Calculated properties

Formula, Symmetry, System, Functional, Volume per atom [A^3/atom], lab value
monoclinic GePt₈Si₇, "Pm, no. 6", +1.5% biaxial strain in the (100) plane, SevenNet-0 (machine-learned potential), 15.8, -
hexagonal Ge₃Si, "P6₃mc, no. 186", -, SevenNet-l3i5 (machine-learned potential), 22.8, -
rhombohedral AlGaIn₂O₆, "R3, no. 146", -, r2SCAN meta-GGA, 10.6, -
orthorhombic Mg₅O₆Zn, "Cmmm, no. 65", at 5 GPa, DFT (PBEsol), 9.1, -
cubic Cd₃GaN, "Pm-3m, no. 221", -, WC, 18.8, -
LuBiAl2O6, R3, +2.4% biaxial strain in the (0001) plane, SevenNet-0 (machine-learned potential), 11.1, -
rhombohedral GaInPSb, "R3m, no. 160", +1.5% uniaxial strain along [11-20], DFT (PBEsol), 27.2, -
orthorhombic IPdSb, "Pca2₁, no. 29", -, PBE+D3(BJ), 25.1, -
Zn6SSe3Te2, P3m1, at 3 GPa, PW91, 23.7, -
hexagonal CO₄Si, "P-6m2, no. 187", -, MACE-MPA-0 (machine-learned potential), 13.5, -
TaNbN2, Imm2, -, MACE-MPA-0 (machine-learned potential), 10.9, -
zincblende CGe, -, +1.2% uniaxial strain along [111], r2SCAN meta-GGA, 12.0, -
monoclinic C₂HfTa, "P2/m, no. 10", +1.2% uniaxial strain along [100], vdW-DF, 12.2, -
Cs4BaBr6, R-3c, +2.4% uniaxial strain along [11-20], DFT (PBEsol), 41.5, -
tetragonal Al₂LaO₆Sc, "I-42m, no. 121", -, PET-OMat-S (machine-learned potential), 10.4, -
trigonal Ga₃InS₂Se₂, "P3m1, no. 156", -, MACE-MPA-0+D3(BJ) (machine-learned potential), 24.7, -
trigonal MgO₃Zn₂, "P-3m1, no. 164", at 6 GPa, rigid-ion Morse (force field), 8.9, -
Sc2O3, C2/m, -, DFT (PBEsol), 11.9, Sc2O3 (Ia-3): volume 11.92 Å³/atom (diffraction)
spinel FeCr2S4, Fd-3m, -, r2SCAN meta-GGA, 17.6, volume 17.83 Å³/atom (diffraction)
AlB3N4, Imm2, at 3 GPa, PET-MAD-S 1.6+D3(BJ) (machine-learned potential), 9.7, -
rhombohedral AlGa₂LuS₆, "R3, no. 146", -, r2SCAN meta-GGA, 19.5, -
K2GeF6, P-3m1, -, DFT (PBEsol), 14.2, volume 14.13 Å³/atom (diffraction)
monoclinic Al₃In₅N₈, "C2/m, no. 12", +0.5% biaxial strain in the (010) plane, r2SCAN meta-GGA, 11.1, -
WVSiN, Pmm2, -, SevenNet-0 (machine-learned potential), 12.5, -
orthorhombic CoEuInSn₃, "Cmmm, no. 65", -, PBE+U, 26.5, -
Ta3VO10, Amm2, -0.8% biaxial strain in the (001) plane, DFT (PBEsol), 16.1, -
beta-tin-type InSb, I-4m2, -, DFT-LDA, 26.1, InSb (F-43m): volume 34.12 Å³/atom (diffraction)
MnP-type AsFe, -, -, MACE-MPA-0 (machine-learned potential), 13.2, volume 13.82 Å³/atom (diffraction)
hexagonal PtSSe, "P6₃mc, no. 186", at 1 GPa, r²SCAN+D3(BJ), 19.1, -
tetragonal MgO₂Zn, "P4/mmm, no. 123", -2.25% biaxial strain in the (100) plane, DFT-LDA, 8.9, -
cristobalite-type AsBO₄, "I-4, no. 82", -, SevenNet-0+D3(BJ) (machine-learned potential), 11.7, volume 11.26 Å³/atom (diffraction)
hexagonal NbS₂Se₂W, "P-6m2, no. 187", -1% biaxial strain in the (0001) plane, optB88-vdW, 20.1, -